Simulation summary

According to BEEF-vdW, YAg5 (#123) has an electronic DOS in a window of about ±0.2 eV centered on the Fermi energy of 0.423 states/eV per atom.
According to PBEsol, TaNb5C3 (R3) has a ΔHf of -0.57 eV per atom.
At the r2SCAN level, Pt5CdP (#123) (using the MgPt5P cell parameters) shows an electronic DOS in a window of about ±0.2 eV centered on the Fermi energy of 0.407 states/eV per atom.
According to B1WC, In4As3Sb (#156) has a theoretical energy gap of 0.00 eV.
According to SCAN+rVV10, wurtzite BeTe (-1.2% (0001) biaxial strain) has an energy relative to the unstrained structure of 3.090 meV atom⁻¹ and an average of the two in-plane principal stresses (tension taken as positive) of -1.934 GPa.
At the DD-RSH-CAM level, LiBaIrH6 (F-43m) shows a theoretical minimum direct energy gap of 5.972 eV.
At the PBEsol level, Cd2BN2Cl (#15) shows a ΔHf of -0.41 eV per atom.
According to HSE06+D3, PbCdBr2I2 (C2/m) (+2.25% shear strain between [010] and [001]) (remark: without LO-TO splitting) has a highest optical phonon frequency at Γ of 134 cm⁻¹.
At the r2SCAN level, PtRbCsH2 (#160) shows a ΔHf of -0.38 eV per atom.
At the HSE06 level, Mn2FeCo3Si6 (C2/m) shows a mean atomic volume of 10.1 A^3/atom.
At the LDA level, BaKAs (#194) (remark: doubtful: it includes the strain energy of another functional's geometry) shows a ΔHf of -0.95 eV per atom.
At the PBEsol level, NiIrCa2O6 (#87) shows a magnetic moment of 0.19 μ_B/atom.
According to r²SCAN+rVV10, WRuIrCu (Pmmm) has a ΔHf of 0.06 eV per atom.
At the AM05 level, Cd2Zn3SSe4 (R3m) shows a reciprocal of the direction-averaged inverse hole effective mass of 0.278 m₀.
According to r²SCANh, BaSiF6 (#166) has a theoretical energy gap of 9.75 eV.
At the r2SCAN level, AlScN2 (#156) shows a frequency of the lowest Γ-point optical mode (negative values denote imaginary frequencies) of 211.7 cm⁻¹, an average κL at 300 K of 71.31 W/mK, a κph(300 K) perpendicular to the c axis of 78.29 W/mK, a c-axis component of the lattice thermal conductivity tensor at 300 K of 57.36 W/mK and a direction-averaged lattice contribution to the thermal conductivity at 300 K with every element isotopically pure of 71.35 W/mK.
At the r2SCAN level, BeZnTe2 (Pmn21) (-2.4% uniaxial strain along [001]) shows a theoretical minimum direct energy gap of 2.161 eV.
At the optB86b-vdW level, Zr2Ta3TiN6 (#155) shows a mean atomic volume of 10.9 A^3/atom.
At the r2SCAN level, MnAg2SiS3Se (#8) shows a mean atomic volume of 22.2 A^3/atom.
According to PBEsol, GaAl2B2N5 (Cm) has a mean atomic volume of 8.6 A^3/atom.
According to r2SCAN, HfO2 (#12) has a mean atomic volume of 14.3 A^3/atom. Experiment gives HfO2 (P21/c) a volume of 11.53 Å³/atom (diffraction).
According to WC, AuZr2C (#166) has an electronic DOS in a window of about ±0.2 eV centered on the Fermi energy of 0.871 states/eV per atom and a mean Fermi speed of 2.801 10⁵ m/s.
At the r²SCAN+rVV10+SOC level, InKS (#11) (remark: doubtful) shows a conduction-band effective mass of 0.44 m₀.
At the PBEsol level, ZrNbB4 (Pmmm) (1 + 1 superlattice) shows a ρ(300 K) of 8.1 μΩ-cm.